BaCaPdGa (R3m, #160) by TM -> density of states within about 0.2 eV of the Fermi level 0.966 states/eV per atom
Ca2FeAgO6 (R-3) by HSE06 -> computed band gap 0.0 eV
PbSn2Se3 (Immm) by r2SCAN -> lowest optical phonon at the zone centre (negative if imaginary) -58.72 cm⁻¹
Rh3CuAl4 (P4/mmm) by optPBE-vdW -> volume 14 Å³ per atom
calcium telluride (CaTe) (P6$_{3}$/mmc, #194), P = 1.5 GPa, initial structure: wurtzite by PBEsol -> enthalpy relative to the NiAs type structure 180.5 meV/atom
ordered Sn$_{0.5}$Ge$_{1.5}$C (P3m1, #156), +1.6% isotropic strain within the (0001) plane by OFR2 -> volume 17 Å³ per atom
Cd$_{2}$Pb$_{2}$SeTe$_{3}$ (P3m1, #156), using the Cd$_{2}$Hg$_{2}$SeTe$_{3}$ cell parameters by sX-LDA -> computed band gap 1.0 eV
zinc hexafluorostannate (ZnSnF$_{6}$) (R$\bar{3}$, #148) by PBEsol -> formation energy -2.1 eV per atom
CuInSe2 (P3m1) by N12 -> shear modulus (Hill average) 18.76 GPa, Young's modulus (Hill average) 50.01 GPa, energy relative to the I-42d structure 64.15 meV/atom, Poisson's ratio (Hill average) 0.333, longitudinal speed of sound in a polycrystal 3.619 km/s, transverse speed of sound in a polycrystal 1.811 km/s [lab value: CuInSe2 (I-42d): shear modulus = 21.81 GPa (polycrystal, 295 K, from pulse-echo speeds of sound), Poisson's ratio = 0.35 (polycrystal, 295 K, from pulse-echo speeds of sound); CuInSe2 (chalcopyrite, I-42d): Young's modulus = 68.8 GPa (ultrasound); CuInSe2 (diamond-like, I-42d): longitudinal speed of sound = 3.77 km/s (literature experiment), transverse speed of sound = 2.1 km/s (literature experiment)]
BaCu$_{3}$O$_{4}$ (Cmmm, #65), +1.5% strain applied along the [001] axis by r2SCAN -> net magnetic moment 0.1 μB per atom
Rb$_{3}$SeO$_{4}$H (P$\bar{4}$3m, #215) by r2SCAN+D4 -> static dielectric constant 6
Ca$_{2}$Ag$_{2}$SeTeF$_{2}$ (P4mm, #99) by TASK -> computed band gap 2.1 eV
CsRbNa$_{2}$Cd$_{2}$O$_{4}$ (Cm, #8) by LDA -> hole mass (harmonic mean over directions) 2.105 m_e, energy of mixing from CsNaCdO2 and RbNaCdO2 in the C2/m structure 2.574 meV/atom
AgBSe$_{2}$ (I$\bar{4}$2d, #122) by r2SCAN (remark: doubtful) -> hole mass (harmonic mean over directions) 0.380 m_e
TiNi$_{5}$ (Cmmm, #65), -2% strain applied along the [001] axis by LDA -> density of states within about 0.2 eV of the Fermi level 0.987 states/eV per atom, energy relative to the unstrained cell 2.259 meV/atom, uniaxial stress, positive in tension -3.347 GPa
In$_{4}$Al$_{4}$P$_{3}$As$_{5}$ (Cm, #8) by r2SCAN+D3(BJ)-ATM -> volume 24 Å³ per atom
Sc6Zn2Al3In (I4mm) by r2SCAN -> density of states within about 0.4 eV of the Fermi level 0.545 states/eV per atom, highest zone-centre vibration of the computed cell 322.5 cm⁻¹, energy of mixing from Sc3ZnAl2 and Sc3ZnIn2 in the P4/mmm structure 7.848 meV/atom
Tl2O2ClI (Pmm2) by r2SCAN+D3(BJ) -> formation energy -0.8 eV per atom
TiNbMo$_{3}$ (R3m, #160) by PBEsol -> resistivity at 300 K 11 μΩ cm
Ni4AgIn (Cmmm) by MACE-MPA-0 (machine-learned potential) -> shear modulus (Hill average) 46.93 GPa, Young's modulus (Hill average) 126.1 GPa, Poisson's ratio (Hill average) 0.343, longitudinal speed of sound in a polycrystal 4.582 km/s, transverse speed of sound in a polycrystal 2.238 km/s, elastic Debye temperature 314.2 K
CaTl2SnSe4 (I-42m) by PBEsol -> hole mass (harmonic mean over directions) 0.335 m_e, elastic constant C11 44.54 GPa, elastic constant C12 12.19 GPa, elastic constant C13 19.01 GPa, elastic constant C33 69.10 GPa
CaNiAgSi$_{2}$ (F222, #22) by HSE06 -> computed band gap 0.0 eV
NiAu (P4/nmm, #129), P = 8 GPa by HSE06 (remark: doubtful: the cell isn't fully relaxed) -> volume 14 Å³ per atom
TiW2Pt (Ama2) by r2SCAN -> volume 16 Å³ per atom
HfMo$_{3}$C$_{4}$ (Cmmm, #65), using the HfTa$_{3}$C$_{4}$ cell parameters by HISS -> computed band gap 0.0 eV
SrBi$_{2}$S$_{4}$ (Cmcm, #63) by PBEsol -> bulk modulus 61 GPa
Al$_{5}$N$_{2}$P$_{2}$As (R3m, #160) by PET-OMat-S (machine-learned potential) -> formation energy -0.6 eV per atom
BaRuAs (P4/nmm) by AM05 (remark: doubtful: it relaxed to a cell whose proportions differ from the given one's by over 8%) -> density of states within about 0.2 eV of the Fermi level 0.743 states/eV per atom
Hf$_{3}$TiBi$_{2}$P$_{2}$ (P3m1, #156) by PET-OMAD-S (machine-learned potential) (remark: without LO-TO splitting) -> highest zone-center phonon frequency 392 cm⁻¹
γ-InSe (R3m), -1% biaxial strain in the (0001) plane by r2SCAN+D4 -> energy relative to the unstrained cell 1.682 meV/atom, mean in-plane stress, positive in tension -0.872 GPa
Sc2ZrZnN (P4/mmm) by PBEsol -> lowest optical phonon at the zone centre (negative if imaginary) 134.3 cm⁻¹
Al$_{4}$P$_{2}$AsSb (Amm2, #38), -0.75% isotropic strain within the (001) plane by PBEsol -> volume 23 Å³ per atom